| Crystal | Space group | System | Theory | Remark | Result | lab value |
|---|---|---|---|---|---|---|
| potassium bismuth oxide K$_{3}$BiO$_{3}$ | P2$_{1}$3, no. 198 | substitutional Pb impurity at the Bi site, 1/4 substitution | PBE+D3(BJ) | - | M$_{tot}$ per cell 1 μB; largest local magnetic moment (spin contribution) 0.209 μB | - |
| indium gallium sulfide InGaS$_{2}$ | P3m1, no. 156 | two-dimensional crystal, 2 layers thick | PBE+D2 | - | calculated energy gap 1.54 eV | - |
| mercury zinc sulfide HgZnS$_{2}$ | P6$_{3}$mc, no. 186 | substitutional Se impurity at the S site (next to 1 Hg and 3 Zn), 1/16 substitution | DFT-PBEsol | - | substitution energy E$_{sub}$ 0.14 eV | - |
| copper | - | film, in (001) orientation,, about 7 Å thick, with aluminum in place of the outermost copper | DFT-PBE | - | work function Φ 4.44 eV | - |
| α-PbO2-type stannic oxide | - | (100) face, film thickness 9.5 Å | DFT-r2SCAN | - | mean nearest-neighbour distance 2.013 Å; film thickness (nucleus to nucleus) 9.258 Å; minimum interatomic distance 1.962 Å | - |
| indium monobismuthide | P4/nmm, no. 129 | (100) face, film thickness 9.8 Å | DFT-PBEsol | - | mean nearest-neighbour distance 3.098 Å; film thickness (nucleus to nucleus) 7.220 Å; minimum interatomic distance 3.093 Å | - |
| CsCl-type ScAg | - | (110) face, film thickness 12.2 Å | PW91 | - | density of states N(E) averaged over approximately E$_{F}$ ± 0.2 eV 1.042 states/eV per atom | - |
| yttrium lutetium tantalum oxide YLuTa$_{2}$O$_{8}$ | P2, no. 3 | - | SevenNet-l3i5 (machine-learned potential) | - | compression modulus 78 GPa | - |
| InAlPSb | Pm, no. 6 | - | PET-OMat-S (machine-learned potential) | - | polycrystalline shear modulus in the Voigt-Reuss-Hill approximation 28.17 GPa; modulus of elasticity (Hill average) 71.70 GPa | - |
| indium gallium nitride In$_{5}$GaN$_{6}$ | P31m, no. 157 | - | PET-MAD-S 1.6+D3(BJ) (machine-learned potential) | - | formation enthalpy -0.25 eV/atom | - |
| zirconium aluminum carbide Zr$_{5}$Al$_{2}$C$_{3}$ | R-3m, no. 166 | - | PET-OMAD-S (machine-learned potential) | - | formation enthalpy -0.77 eV/atom | - |
| HfTeF$_{2}$ | P4/mmm, no. 123 | - | DFT-HSE06 | - | calculated largest energy gap near the Fermi level 0.631 eV; calculated E$_{LUMO}$ − E$_{HOMO}$ 0.631 eV | - |
| vacancy-ordered double perovskite Rb$_{2}$WCl$_{6}$ | - | - | DFT-PBEsol | - | lattice parameter a 9.816 Å; volumetric mass density 3.985 g/cm3; mean nearest-neighbour distance 2.607 Å; minimum interatomic distance 2.360 Å | a = 10.02 Å (synchrotron powder X-ray diffraction) |
| CSiO$_{4}$ | P321, no. 150 | - | MS2 | doubtful: it includes the strain energy of another functional's geometry | formation enthalpy -1.54 eV/atom | - |
| 2H-VTe2 | P63/mmc | sheet, 2 layers | rev-vdW-DF2 | - | Fermi-level density of states 0.222 states/eV per atom; DOS spin polarization near E$_{F}$ -36.93 %; largest local magnetic moment (spin contribution) 0.931 μB | - |
| A-type lutetium(III) oxide | P-3m1, no. 164 | - | MACE-MPA-0+D3(BJ) (machine-learned potential) | - | formation enthalpy -3.88 eV/atom | Lu2O3 (Ia-3): formation enthalpy -1880 kJ/mol |